Simulation summary

formula  symmetry  system  measured  theory  remark  result
Ta<sub>3</sub>CrAl<sub>2</sub>C<sub>2</sub>  P3m1  neutral chromium on the aluminum site (CrAl) (12-fold site), periodic cell with 32 atoms  -  r²SCAN  -  mean outward shift of the defect site's first shell of neighbours -0.005 Å; largest shift of a host atom 0.071 Å
Rh<sub>3</sub>BSn (1 0 1) surface  P4/mbm  10.2 Å slab  -  r2SCAN+SOC  doubtful: it includes the strain energy of another functional's geometry  surface energy 2.1 J/m2
Zn<sub>2</sub>Mo<sub>3</sub>O<sub>8</sub>  P6<sub>3</sub>mc  -  -  r2SCAN+D3(BJ)  doubtful: this method may have relaxed the cell to another structure than the given one  energy of formation -1.9 eV/atom
Zr<sub>3</sub>TiC<sub>2</sub>Sn<sub>2</sub>  P3m1  neutral tin on the titanium site (SnTi), 32-atom supercell, elemental reference states  -  LDA  doubtful: it includes the strain energy of another functional's geometry  defect formation energy 3.9 eV
Hf<sub>2</sub>Te  C2/m  -  -  r²SCAN  -  density of states within about 0.4 eV of the Fermi level 0.669 states/eV per atom
TiCo3Al2  Cmmm  -  -  GGA-PBEsol  -  lattice constant a 4.067 Å; lattice constant b 12.20 Å; lattice constant c 5.680 Å
MoWS<sub>2</sub>Se<sub>2</sub>  P2/m  -  MoWS2Se2 (alloy, P63/mmc): optical gap = 1.74 eV (nanostructure, UV-Vis absorbance)  GFN1-xTB (tight binding)  -  calculated band gap 1.9 eV
BaZnCr<sub>2</sub>O<sub>8</sub>  R-3  neutral zinc on the chromium site (ZnCr), periodic cell with 36 atoms  -  r²SCAN  -  net spin moment of the cell 4 μB; largest spin moment on one atom 1.020 μB
RhPt<sub>2</sub>B (1 0 0) surface  Pmmn  5.6 Å slab  -  GGA-PBEsol  doubtful: the cells may differ in a second way, such as a distortion that only some of them made, so their differences needn't come from the stated change  density of states within about 0.2 eV of the Fermi level 0.820 states/eV per atom
cesium hexafluoroiridate(IV)  Fm-3m  neutral fluorine interstitial (F<sub>i</sub>), periodic cell with 36 atoms  -  r²SCAN  -  largest shift of a host atom 1.759 Å
Al<sub>6</sub>P<sub>2</sub>As<sub>3</sub>Sb  Pmm2  -  -  SCAN+rVV10  doubtful  mean electron mass 0.31 m_e
BaV<sub>2</sub>P<sub>4</sub>O<sub>14</sub>  P-1  titanium at the vanadium position (Ti<sub>V</sub>), 1 out of 4  -  r²SCAN  -  net spin moment of the cell 7 μB; largest spin moment on one atom 2.034 μB
Ta4FeZn  P4/mcc  (101) surface, 7.8 Å film  -  HSE  -  work function 4.4 eV
Cu<sub>4</sub>AlGa<sub>3</sub>Se<sub>2</sub>Te<sub>6</sub>  P1  -  -  BLYP+D3  doubtful: it includes the strain energy of another functional's geometry  energy of formation -0.3 eV/atom
UOs3B2  P6/mmm  -  -  optB86b-vdW  -  density of states within about 0.4 eV of the Fermi level 0.771 states/eV per atom; spin polarisation near the Fermi level 21.24 %; largest spin moment on one atom 1.260 μB
PdSnSe<sub>4</sub>  -  neutral selenium monovacancy (VSe) (next to 2 Pd and 1 Sn) in a sheet, periodic cell with 36 atoms  -  r²SCAN  -  electron affinity 5.4 eV